DFT results

HSE gives a neutral bismuth antisite on the copper site (BiCu) in silver copper bismuth oxide (AgCuBiO4) (space group Imma) (pure-element reservoirs, 28-atom supercell) (remark: doubtful: it includes the strain energy of another functional's geometry) a formation energy of 0.2 eV.
r²SCAN gives Rb2PdSSe (space group Imm2) a formation energy of -1.1 eV per atom.
PET-OMat-S (machine-learned potential) predicts that hafnium cobalt tin antimonide (Hf8Co4SnSb3) (space group Cm) has a transverse speed of sound in a polycrystal of 2.138 km/s and an elastic Debye temperature of 264.1 K.
GGA-PBEsol gives the La-Pt-Zn compound La2Pt6Zn (space group P-3m1) a density of states within about 0.4 eV of the Fermi level of 0.394 states/eV per atom.
rMS-RPBEl gives Ag7Al (space group P-1) a density of states within about 0.4 eV of the Fermi level of 0.273 states/eV per atom.
HSE gives a (010)-oriented Cu2CdSiS3Se surface (space group Cm) (t_film = 3.9 Å) a mean distance to the nearest neighbour of 2.223 Å, a distance between the film's outermost nuclei of 3.517 Å and a shortest distance between two atoms of 2.149 Å.
r²SCAN+rVV10 gives a (100)-oriented PbBiO2F surface (space group P21/m) (t_film = 12.3 Å) an electron affinity of 2.5 eV.
PBEsol+DMFT predicts that molybdenum on the iron site (Mo(Fe)) (8-fold site) in Ti-V-Fe compound Ti3VFe4 (space group P4/mmm) (1 out of 16) has a largest lasting moment of a d shell in the paramagnet of 0.511 μB and a largest instantaneous moment of a d shell of 1.904 μB.
r²SCAN predicts that the (10-10) surface of Li3LaAs2 (space group P-3m1) (7.5 Å film) has a surface energy of 1.1 J/m².
r²SCAN+rVV10 predicts that a (010)-oriented surface of tungsten indium oxide (WInO4) (space group P21/c) (t_film = 7.2 Å) has a surface energy of 1.3 J/m².
PET-OMat-S (machine-learned potential) predicts that niobium on the titanium site (NbTi) in A15 Ti3Ir (space group Pm-3n) (1 out of 24) has a substitution energy of 0.1 eV.
r²SCAN+rVV10 gives a neutral ruthenium vacancy (VRu) (site 2 of 3) in chromium ruthenium silicide (CrRu5Si4) (space group P4/mmm) (supercell of 40 atoms) (remark: not the ground state) a density of states within about 0.4 eV of the Fermi level of 0.372 states/eV per atom, a spin polarisation near the Fermi level of 47.69 %, a net spin moment of the cell of 10.96 μB and a largest spin moment on one atom of 2.878 μB.
GGA-PBEsol predicts that a neutral Pt vacancy (site 2 of 3) in Ca2HfPt4Ga3 (space group P-4m2) (30-atom cell) has a density of states within about 0.4 eV of the Fermi level of 0.521 states/eV per atom.
HSE12 gives a thin (100)-oriented layer of potassium sodium vanadium oxide (KNa2VO4) (ca. 14 Å thick, in the ordered crystal's own setting, outermost O sites occupied by S) a calculated band gap of 3.6 eV.
GGA-PBEsol gives aluminum on the mercury site (AlHg) (site 2 of 2) in Cd4Hg2Se5Te (space group P3m1) (1 out of 6) a substitution energy of -0.9 eV.
GGA-PBEsol predicts that a neutral hydrogen interstitial (H(i)) in Mn-Pd-Ga compound MnPd14Ga (space group P4/mmm) (supercell of 32 atoms) has a density of states within about 0.4 eV of the Fermi level of 1.133 states/eV per atom, a spin polarisation near the Fermi level of 3.42 %, a net spin moment of the cell of 10.17 μB and a largest spin moment on one atom of 3.899 μB.
When undoped Mg2SiO4 (forsterite, olivine, Pnma) is measured, the band gap is 8.8 eV (approximate). HSE gives Cd substituting for Mg (4-fold site) in Mg2SiO4 (space group Cmc21) (1 in 20) a calculated widest gap near the Fermi level of 6.190 eV and a calculated gap between filled and empty levels of 6.190 eV.
When bulk AgF2 (alpha-AgF2, Pbca) is measured, the band gap is 2.2 eV (ceramic, spectroscopic ellipsometry). r²SCAN-L gives the (101) surface of AgF2 (space group I4/mcm) (11.1 Å film) a calculated band gap of 0.0 eV.
r²SCAN+D3(BJ)+SOC predicts that vanadium on the niobium site in tantalum niobium nitride (Ta5Nb2N7) (space group P-6m2) (dopant: V, 12.5%) has a calculated gap between filled and empty levels of 0.000 eV.
LDA predicts that ZnSnSiO5 (space group C2/c) (remark: doubtful: it includes the strain energy of another functional's geometry) has a formation energy of -2.3 eV per atom.
r²SCAN predicts that a (11-20)-oriented BaMnP2Se8 surface (space group P-3) (t_film = 9.1 Å) has an electron affinity of 5.3 eV.
r²SCAN+rVV10 predicts that a (10-11)-oriented surface of Fe-Ni compound FeNi6 (space group R-3) (t_film = 12.3 Å) has a density of states within about 0.2 eV of the Fermi level of 0.986 states/eV per atom, a spin polarisation near the Fermi level of -69.43 % and a largest spin moment on one atom of 3.157 μB.
LDA gives Ga substituting for Al in CrMn2Al (space group P4/mmm) (25% Ga) (remark: doubtful: the run may have ended in a false, metastable or unconverged electronic or spin state) a density of states within about 0.4 eV of the Fermi level of 1.613 states/eV per atom, a net spin moment of the cell of 0.000 μB and a largest spin moment on one atom of 0.000 μB.
GGA-PBEsol predicts that a (110)-oriented tetragonal AgInSe2 surface (t_film = 4.3 Å) has an ionization potential of 5.8 eV.